Computed values

orthorhombic Ti2AgAl3 (space group Cmmm, orthorhombic) ((010) biaxial strain, ε = -1.5%) was studied in HSE06 hybrid DFT (remark: without LO-TO splitting), where its top optical phonon equals 358 cm-1. Within DFT (PBEsol), Pb4S3Se (space group P4/mmm) is found to have an energy of formation of -0.54 eV/atom. ω-Zr was studied in MS2, where its volume equals 22.8 Å³/atom. When Zr (Im-3m) is measured, the volume is 23.72 Å³/atom (diffraction). ε-Ti2N (-0.75% uniaxial deformation along [110]) was studied in GFN1-xTB (tight binding), where its energy relative to the unstrained cell equals 0.170 meV/atom and its uniaxial stress, positive in tension equals -0.630 GPa. tetragonal InGa2P3 (space group I-4m2, tetragonal) ((001) biaxial strain, ε = -1.5%) was studied in r2SCAN meta-GGA, where its lattice constant a equals 3.892 Å, its lattice constant c equals 17.12 Å, its density equals 4.447 g/cm³, its mean distance to the nearest neighbour equals 2.388 Å, its shortest distance from Ga to its first shell of neighbours equals 2.361 Å and its longest distance from Ga to its first shell of neighbours equals 2.369 Å. Sc4SnC2Sb (space group P-6m2) was studied in PET-OMAD-S (machine-learned potential), where its bulk modulus equals 91 GPa. Within DFT (PBEsol), ZrWNb2 (space group Fm-3m) is found to have a density of states within about 0.2 eV of the Fermi level of 1.357 states/eV per atom, a mean Fermi velocity of 4.955 10⁵ m/s, a shear modulus (Hill average) of 40.50 GPa, a Young's modulus (Hill average) of 113.2 GPa, an elastic constant C11 of 263.1 GPa and an elastic constant C12 of 143.0 GPa. Within r2SCAN meta-GGA, rhombohedral HgCu (space group R-3m, rhombohedral) is found to have a volume of 16.1 Å³/atom. cubic ordered Mg0.25Cd0.75O (space group P-43m, cubic) was studied in DFT (PBEsol), where its Poisson's ratio (Hill average) equals 0.405, its longitudinal speed of sound in a polycrystal equals 4.866 km/s, its transverse speed of sound in a polycrystal equals 1.948 km/s and its elastic Debye temperature equals 265.9 K. Within PET-OMAD-S (machine-learned potential), hexagonal BaSrMg4Ag6 (space group P6/mmm, hexagonal) ((10-10) biaxial strain, ε = +4.5%) is found to have a volume of 23.8 Å³/atom. Cd3Sn2ZnO6 (space group C2) was studied in vdW-DF2, where its mean electron mass equals 1.20 m_e. Within r2SCAN meta-GGA, AlB2-type HfB2 ((10-10) biaxial strain, ε = +0.75%) is found to have a density of states within about 0.2 eV of the Fermi level of 0.091 states/eV per atom, an energy relative to the unstrained cell of 2.154 meV/atom and a mean in-plane stress, positive in tension of 4.610 GPa. Within DFT (PBEsol), orthorhombic YCN2F (space group Cmcm, orthorhombic) (remark: without LO-TO splitting) is found to have a top optical phonon of 2104 cm-1. Within DFT (PBEsol), hexagonal RbPdH3 (space group P63/mmc, hexagonal) (remark: without LO-TO splitting) is found to have a top optical phonon of 1443 cm-1. Within DFT-LDA, orthorhombic ordered Mg0.75Hg0.25Te (space group Cmmm, orthorhombic) (remark: doubtful: it includes the strain energy of another functional's geometry) is found to have an energy of formation of -0.62 eV/atom. rhombohedral Pb4GeSe2Te3 (space group R3m, rhombohedral) was studied in DFT (PBEsol), where its energy of formation equals -0.37 eV/atom.